Task: estimate the SOGGA11 result for Ga₂In₅P₆As (#1).
Answer: calculated max. energy gap near EF 0.659 eV and calculated energy of the lowest unoccupied state relative to the highest occupied state 0.659 eV

Q: What does rVV10 give for Ag substituting for Sb (site 2 of 2) in hexagonal GeSb4Te7 (P-3m1) (1 in 12)?
A: The calculated max. energy gap near EF is 0.347 eV and the calculated energy of the lowest unoccupied state relative to the highest occupied state is 0.000 eV.
When GeSb4Te7 (amorphous) is measured, the optical gap is 0.5 eV (film, optical transmission).

Q: What does RS-DDH give for AuK₅I₄ (#139)?
A: The calculated max. energy gap near EF is 4.598 eV and the calculated energy of the lowest unoccupied state relative to the highest occupied state is 4.598 eV.

Q: What does DFT (PBEsol) give for Al₅GaPAs₅ (#146)?
A: The calculated max. energy gap near EF is 1.453 eV and the calculated energy of the lowest unoccupied state relative to the highest occupied state is 1.453 eV.

Q: What does HSE06 hybrid DFT give for Ga₄In₃As₇ (#146)?
A: The calculated max. energy gap near EF is 0.839 eV and the calculated energy of the lowest unoccupied state relative to the highest occupied state is 0.839 eV.

Task: estimate the DD-r²SCANH result for a neutral boron vacancy (VB) in BSiPN₄ (#146) (56-atom supercell).
Answer: calculated max. energy gap near EF 3.539 eV, calculated energy of the lowest unoccupied state relative to the highest occupied state 2.586 eV, total spin moment per cell 3 μ_B and max. atomic spin moment ms 0.570 μ_B

Task: estimate the HISS result for α-B.
Answer: calculated max. energy gap near EF 2.203 eV and calculated energy of the lowest unoccupied state relative to the highest occupied state 2.203 eV
Experimentally, B (phase not stated) has a band gap of 1.45 eV.

Q: What does rSCAN give for neutral interstitial lithium (Liᵢ) in InPt₂Hf₂Sb (#43) (24-atom supercell)?
A: The calculated max. energy gap near EF is 1.034 eV and the calculated energy of the lowest unoccupied state relative to the highest occupied state is 0.000 eV.

Q: What does SOGGA11-X give for Pb substituting for Si in ZrFe2Si (Fm-3m) (1 in 8)?
A: The calculated max. energy gap near EF is 3.887 eV and the calculated energy of the lowest unoccupied state relative to the highest occupied state is 3.887 eV.

Task: estimate the r2SCAN meta-GGA result for a silicon atom occupying an indium lattice site (SiIn) in tetragonal InAgSe₂ (site fraction 1/10).
Answer: calculated max. energy gap near EF 0.415 eV and calculated energy of the lowest unoccupied state relative to the highest occupied state 0.000 eV
Experiment gives undoped InAgSe2 (chalcopyrite, I-42d) a band gap of 1.23 eV.

Task: estimate the DFT (PBEsol) result for a neutral niobium vacancy (VNb) in NbAg₂LiSe₄ (#111) (32-atom supercell).
Answer: calculated max. energy gap near EF 0.569 eV and calculated energy of the lowest unoccupied state relative to the highest occupied state 0.000 eV

Q: What does HSE06 hybrid DFT give for a lanthanum atom occupying a barium lattice site (LaBa) (site 2 of 2) in MnBa₂O₃ (#15) (site fraction 1/8) (remark: not the ground state; doubtful)?
A: The calculated max. energy gap near EF is 1.429 eV.

Q: What does r²SCANh give for an indium atom occupying a niobium lattice site (InNb) in double perovskite NbAlSr₂O₆ (site fraction 1/4) (remark: doubtful: the run may have ended in a false, metastable or unconverged electronic or spin state)?
A: The calculated max. energy gap near EF is 3.817 eV, the total spin moment per cell is 0.500 μ_B and the max. atomic spin moment ms is 0.052 μ_B.

Task: estimate the r2SCAN meta-GGA result for Cl substituting for Te (site 2 of 2) in Cu2CdSnSTe3 (Cm) (1 in 12).
Answer: calculated max. energy gap near EF 0.474 eV and calculated energy of the lowest unoccupied state relative to the highest occupied state 0.000 eV

Task: estimate the r²SCAN+D3(BJ) result for Ca₄PBr₅ (#12).
Answer: calculated max. energy gap near EF 2.354 eV and calculated energy of the lowest unoccupied state relative to the highest occupied state 2.354 eV

Q: What does DD-r²SCANH give for KNbO3 (Pm)?
A: The calculated max. energy gap near EF is 4.084 eV and the calculated energy of the lowest unoccupied state relative to the highest occupied state is 4.084 eV.

Q: What does evGW@r²SCAN give for Ag substituting for Cu in Cu2Al2Se3Te (C2) (25% Ag)?
A: The calculated max. energy gap near EF is 2.007 eV and the calculated energy of the lowest unoccupied state relative to the highest occupied state is 2.007 eV.

Q: What does HSE06 hybrid DFT give for a sodium atom occupying a lithium lattice site (NaLi) in HgLiCsTe₂ (#119) (site fraction 1/5)?
A: The calculated max. energy gap near EF is 1.410 eV and the calculated energy of the lowest unoccupied state relative to the highest occupied state is 1.410 eV.

Q: What does r2SCAN meta-GGA give for Ta substituting for Ag in AgGaTe2 (I-42d) (1 in 8)?
A: The calculated max. energy gap near EF is 0.456 eV and the calculated energy of the lowest unoccupied state relative to the highest occupied state is 0.000 eV.
Measurements on undoped AgGaTe2 (chalcopyrite, I-42d) find a band gap of 1.32 eV (direct).

Task: estimate the HSE06 hybrid DFT result for Cs5CuSb2 (R-3m).
Answer: calculated max. energy gap near EF 1.403 eV and calculated energy of the lowest unoccupied state relative to the highest occupied state 1.403 eV

Task: estimate the HSE06 hybrid DFT result for a boron atom occupying a carbon lattice site (BC) in MgK₂C₂O₆ (#166) (site fraction 1/8).
Answer: calculated max. energy gap near EF 5.048 eV, calculated energy of the lowest unoccupied state relative to the highest occupied state 1.279 eV, total spin moment per cell 1 μ_B and max. atomic spin moment ms 0.246 μ_B

Task: estimate the SCAN+rVV10 result for Bi substituting for Sn in SrSn2Se3 (C2/m) (1 in 10).
Answer: calculated max. energy gap near EF 0.462 eV and calculated energy of the lowest unoccupied state relative to the highest occupied state 0.000 eV

Task: estimate the DFT (PBEsol) result for ZnMgO₂ (#156).
Answer: calculated max. energy gap near EF 1.696 eV and calculated energy of the lowest unoccupied state relative to the highest occupied state 1.696 eV
When ZnMgO2 (alloy, P63mc) is measured, the band gap is 4.5 eV (film).

Task: estimate the HSE06 hybrid DFT result for a copper atom occupying a mercury lattice site (CuHg) in HgPbBaO₂Br₂ (#8) (site fraction 1/4) (remark: doubtful).
Answer: calculated max. energy gap near EF 2.131 eV